Computed values

1. w-BN in P63mc, (11-20) surface, 6.4 Å film: WC computed VBM–CBM gap 3.57 eV; vs experiment: bulk BN (h-BN, P63/mmc): band gap = 6.1 eV
2. Li3Ga2AlO6 in C2/m: MS2 computed VBM–CBM gap 4.85 eV
3. Ga2Al3As5 in Imm2, (100) surface, 8.1 Å film: PBE (remark: doubtful: the k-points may have missed a band edge, or a crossing of bands) computed VBM–CBM gap 1.17 eV
4. SrNb3C6 in R3m: PBEsol computed VBM–CBM gap 0.00 eV
5. VNbRu2O8 in Immm: HSE03 computed VBM–CBM gap 0.00 eV
6. CaAl2Si2-type BaCd2As2 in P-3m1, (10-11) surface, 13.9 Å film: r2SCAN computed VBM–CBM gap 0.74 eV; vs experiment: bulk BaCd2As2 (P-3m1): band gap = 0.73 eV (powder, photoluminescence)
7. AlCuNCl (11-20) surface in P3m1, thickness t = 8.1 Å: PBE computed VBM–CBM gap 1.24 eV
8. Hg2Cs4Te3S in Pm: PBE+D3(BJ) computed VBM–CBM gap 1.77 eV
9. K3CsCl2I2 in I4/mmm: RPBE+D3(BJ) computed VBM–CBM gap 4.67 eV
10. NiPtSi2 (110) surface in P4mm, thickness t = 9.2 Å: PBE computed VBM–CBM gap 0.00 eV
11. WNbTaS6 in Cm: r²SCAN+rVV10 computed VBM–CBM gap 0.00 eV
12. ZnMg2O3 (001) surface in Immm, thickness t = 13.6 Å: HSE06 computed VBM–CBM gap 2.85 eV
13. cadmium monoxide (CdO), film with its surfaces parallel to the (001) planes, about 12 Å thick, with copper in place of the outermost cadmium: LDA computed VBM–CBM gap 0.00 eV
14. PbCdCa (10-10) surface in P-62m, thickness t = 13.3 Å: PBEsol computed VBM–CBM gap 0.00 eV
15. Al3Zn2 (001) surface in C2/m, thickness t = 6.0 Å: PBEsol computed VBM–CBM gap 0.00 eV
16. CuAlTi2O6 in R3: GW (G0W0 from PBEsol) computed VBM–CBM gap 1.93 eV
17. wurtzite indium monophosphide (10-10) surface, thickness t = 7.2 Å: HSE06 computed VBM–CBM gap 1.92 eV; vs experiment: InP (P63mc): band gap = 1.42 eV (nanostructure, 300 K, photoluminescence)
18. Ge4H, 2D form, fluorine replacing the outermost hydrogen: revPBE+D3(BJ) (remark: doubtful: the gap is so narrow that the bands may be crossed or inverted) computed VBM–CBM gap 0.02 eV
19. scheelite-type yttrium vanadate (001) surface, thickness t = 5.7 Å: revPBE computed VBM–CBM gap 3.09 eV; vs experiment: bulk YVO4 (zircon, I41/amd): band gap = 3.8 eV (single crystal, optical absorption and reflectance)
20. Rb4MoS4 in P-43m: HSE06@PBE (remark: doubtful: the k-points may have missed a band edge, or a crossing of bands) computed VBM–CBM gap 1.44 eV
21. chalcopyrite silver gallium disulfide: HSE06+D3(BJ)-ATM computed VBM–CBM gap 2.06 eV; vs experiment: band gap = 2.7 eV (77 K, photoluminescence excitation)
22. Hf4S3TeSe4, sheet: LDA (remark: doubtful: the gap is so narrow that the bands may be crossed or inverted) computed VBM–CBM gap 0.06 eV
23. VWNb2O8 in Cmm2: revPBE (remark: not the ground state) computed VBM–CBM gap 0.00 eV
24. KF, (110) film, about 11 Å thick: HSE06 computed VBM–CBM gap 6.22 eV